First-principles data

We ran r2SCAN meta-GGA on La2ZnGeC6 (space group P-6m2) and found that its formation energy is -0.4 eV atom⁻¹.
We ran rev-vdW-DF2 on BeTa4Te4 (space group Pbam, No. 55) and found that its formation energy is -0.3 eV atom⁻¹.
When Pt2GeP2S (space group Pc, No. 7) is calculated with HSE06 hybrid DFT, the formation energy is -0.8 eV atom⁻¹.
When Ba3LaBi3 (space group R3c, No. 161) is calculated with HSE06 hybrid DFT, the formation energy is -1.2 eV atom⁻¹.
When tetragonal yttrium oxide chloride (space group P4/nmm, No. 129) is calculated with r2SCAN meta-GGA, the formation energy is -3.4 eV atom⁻¹. In experiments on it, the formation enthalpy is -1005 kJ/mol (powder, 298 K, solution calorimetry in 4 N HCl).
We ran r2SCAN+rVV10 on Ga3W2Mo2Se11 (space group C2, No. 5) and found that its formation energy is -0.7 eV atom⁻¹.
We ran r2SCAN meta-GGA on CsMoF4 (space group P21/c) and found that its formation energy is -2.8 eV atom⁻¹.
When CaCuP (space group P63/mmc, No. 194) is calculated with r2SCAN meta-GGA, the formation energy is -1.0 eV atom⁻¹.
We ran r2SCAN meta-GGA on Ca16Si14BAsN32 (space group P2, No. 3) and found that its formation energy is -1.3 eV atom⁻¹.
When NaSn2S4 (space group Fd-3m, No. 227) is calculated with r2SCAN+rVV10, the formation energy is -0.6 eV atom⁻¹.
When K3NaNb4O8F8 (space group P21/m, No. 11) is calculated with r2SCANh, the formation energy is -3.1 eV atom⁻¹.
We ran r2SCAN meta-GGA on HfTiB2 (space group Pmc21) and found that its formation energy is -0.8 eV atom⁻¹.
When RbGaSi7P2 (space group Pm) is calculated with HSE06 hybrid DFT, the formation energy is -0.2 eV atom⁻¹.
When CsAsO3 (space group Pna21, No. 33) is calculated with r2SCAN meta-GGA, the formation energy is -1.7 eV atom⁻¹.
When AlMoO4 (space group C2/m) is calculated with HSE06 hybrid DFT, the formation energy is -2.4 eV atom⁻¹.
When CaSn2(OH)6 (space group R-3, No. 148) is calculated with r2SCAN meta-GGA, the formation energy is -1.4 eV atom⁻¹.
When Rb6PtGe2O2S6 (space group P21/c, No. 14) is calculated with rev-vdW-DF2, the formation energy is -1.2 eV atom⁻¹.
When Sc7As5Te2 (space group R-3m, No. 166) is calculated with DFT (PBEsol), the formation energy is -1.4 eV atom⁻¹.
When Lu2SnC (space group R-3m) is calculated with r2SCAN meta-GGA, the formation energy is -0.7 eV atom⁻¹.
When Ag2MgSiS4 (space group Pmn21, No. 31) is calculated with r2SCAN meta-GGA, the formation energy is -0.8 eV atom⁻¹.
We ran r2SCAN+rVV10 on BiGe2O6 (space group P-31m, No. 162) and found that its formation energy is -1.6 eV atom⁻¹.
When Sr5Ca4MgTe10 (space group P2/m, No. 10) is calculated with r2SCAN meta-GGA, the formation energy is -1.9 eV atom⁻¹.
We ran r2SCAN meta-GGA on NdYO2(O2) (space group Cm, No. 8) and found that its formation energy is -3.1 eV atom⁻¹.
We ran r2SCAN meta-GGA on aluminium antimonate (AlSbO4) (space group P-421m, No. 113) and found that its formation energy is -2.3 eV atom⁻¹.